According to rMGGAC, Li_i^{0} in hafnium platinum indium antimonide (Hf2Pt2InSb) [Fdd2] (cell size N_atoms = 24) has a computed widest gap near the Fermi level of 0.918 eV and a computed gap between filled and empty levels of 0.000 eV.

At the PBEsol level, V_Hf^{0} (site 1 of 2) in a sheet of hafnium platinum sulfide (Hf3PtS8) (cell size N_atoms = 36) shows a computed widest gap near the Fermi level of 0.831 eV and a computed gap between filled and empty levels of 0.831 eV.

At the HSE06 level, V_Hg^{0} (site 2 of 3) in chromium mercury oxide (CrHg5O6) [C2/c] (cell size N_atoms = 24) shows a computed widest gap near the Fermi level of 1.889 eV and a computed gap between filled and empty levels of 1.889 eV.

At the HISS level, V_F^{0} in niobium gallium fluoride (NbGaF6) [P312] (cell size N_atoms = 24) (remark: doubtful) shows a computed widest gap near the Fermi level of 3.734 eV.

According to HSE06+D3(BJ), vanadium at the Cu position in CuSiO3 [Pmma] (with 25% vanadium) (remark: not the ground state) has a computed widest gap near the Fermi level of 0.607 eV, a computed gap between filled and empty levels of 0.000 eV, a net spin moment of the cell of 4 μB and a largest spin moment on one atom of 1.853 μB. Experimentally, undoped CuSiO3 (dehydrated dioptase, R-3) has a band gap of 3.52 eV (powder, 300 K, UV-VIS reflectance).

At the LC-ωPBE level, Mg2SnSiP4 [I-4] shows a computed widest gap near the Fermi level of 6.619 eV and a computed gap between filled and empty levels of 6.619 eV.

According to HSE06, Zn substituting for Al in β-Al2TiO5 [Cmcm] (1 in 12) has a computed widest gap near the Fermi level of 3.560 eV, a computed gap between filled and empty levels of 1.065 eV, a net spin moment of the cell of 1 μB and a largest spin moment on one atom of 0.306 μB.

At the r2SCAN50 level, sodium calcium lutetium hydride (NaCaLuH6) [P-6] shows a computed widest gap near the Fermi level of 6.916 eV and a computed gap between filled and empty levels of 6.916 eV.

According to r2SCAN+D3(BJ), AgCu2PS4 [Pmn2_1] has a computed widest gap near the Fermi level of 1.606 eV and a computed gap between filled and empty levels of 1.606 eV.

At the HISS level, Cd substituting for Na in NaH3PNO3 [P63] (1 in 6) shows a computed widest gap near the Fermi level of 4.794 eV, a computed gap between filled and empty levels of 1.614 eV, a net spin moment of the cell of 1 μB and a largest spin moment on one atom of 0.378 μB.

According to HISS, S_O (2-fold site) in CaGa2As2O7 [R32] (with 4.76% sulfur) has a computed widest gap near the Fermi level of 5.246 eV and a computed gap between filled and empty levels of 5.246 eV.

According to AK13, NbVO5 [P4/nmm] has a computed widest gap near the Fermi level of 2.128 eV and a computed gap between filled and empty levels of 2.128 eV.

At the PBE0 level, Mg_Ca (site 1 of 3) in Ca6Si2O [P2_1/c] (site fraction 1/24) shows a computed widest gap near the Fermi level of 1.292 eV and a computed gap between filled and empty levels of 1.292 eV.

According to r2SCAN+D3(BJ), Cl substituting for Se (site 3 of 3) in Li2Ta2Se3S [P3m1] (1 in 12) has a computed widest gap near the Fermi level of 0.637 eV and a computed gap between filled and empty levels of 0.000 eV.

At the HSE06 level, a neutral O interstitial in AgCuF6 [P312] (24-atom cell) shows a computed widest gap near the Fermi level of 1.987 eV, a computed gap between filled and empty levels of 1.987 eV, a net spin moment of the cell of 0.000 μB and a largest spin moment on one atom of 1.252 μB.

At the r2SCANh level, hexagonal LaH3O3 shows a computed widest gap near the Fermi level of 5.117 eV and a computed gap between filled and empty levels of 5.117 eV.

At the HSE06 level, Au_i^{0} in cesium gold manganese bromide (Cs2AuMnBr6) [I4/mmm] (cell size N_atoms = 30) shows a computed widest gap near the Fermi level of 1.525 eV, a computed gap between filled and empty levels of 0.000 eV, a net spin moment of the cell of 13 μB and a largest spin moment on one atom of 4.442 μB.

According to HSE06, a neutral Li vacancy in Na4LiI5 [Immm] (50-atom cell) has a computed widest gap near the Fermi level of 4.719 eV and a computed gap between filled and empty levels of 0.000 eV.

According to DD-r2SCANH, He_i^{0} in r-BN (cell size N_atoms = 50) has a computed widest gap near the Fermi level of 6.544 eV and a computed gap between filled and empty levels of 6.544 eV. In the lab, undoped BN (3-layer polytype, R3m) shows an optical gap of 5.95 eV (8 K, micro-photoluminescence).

According to RS-DDH, cesium tin antimonide (Cs2SnSb2) [C2/c] has a computed widest gap near the Fermi level of 1.472 eV and a computed gap between filled and empty levels of 1.472 eV.

At the HSE06 level, Al_Mg (site 3 of 3) in magnesium cadmium zinc oxide (Mg3Cd2Zn2O7) [Cm] (site fraction 1/9) shows a computed widest gap near the Fermi level of 2.109 eV and a computed gap between filled and empty levels of 0.000 eV.

According to HSE06, RbAgPtF6 [P312] has a computed widest gap near the Fermi level of 4.221 eV and a computed gap between filled and empty levels of 4.221 eV.

According to PBEsol, a neutral Al-on-Se antisite in CuAlSe2 [P42/m] (32-atom cell) has a computed widest gap near the Fermi level of 0.476 eV and a computed gap between filled and empty levels of 0.104 eV. As measured, undoped CuAlSe2 (I-42d) has a band gap of 2.67 eV (direct).

At the HISS+SOC level, vanadium at the Ta position in tantalum oxide (Ta2O5) [Pmmn] (with 6.25% vanadium) shows a computed widest gap near the Fermi level of 4.008 eV and a computed gap between filled and empty levels of 4.008 eV. In experiments on undoped Ta2O5 (phase not stated), the band gap is 3.9 eV.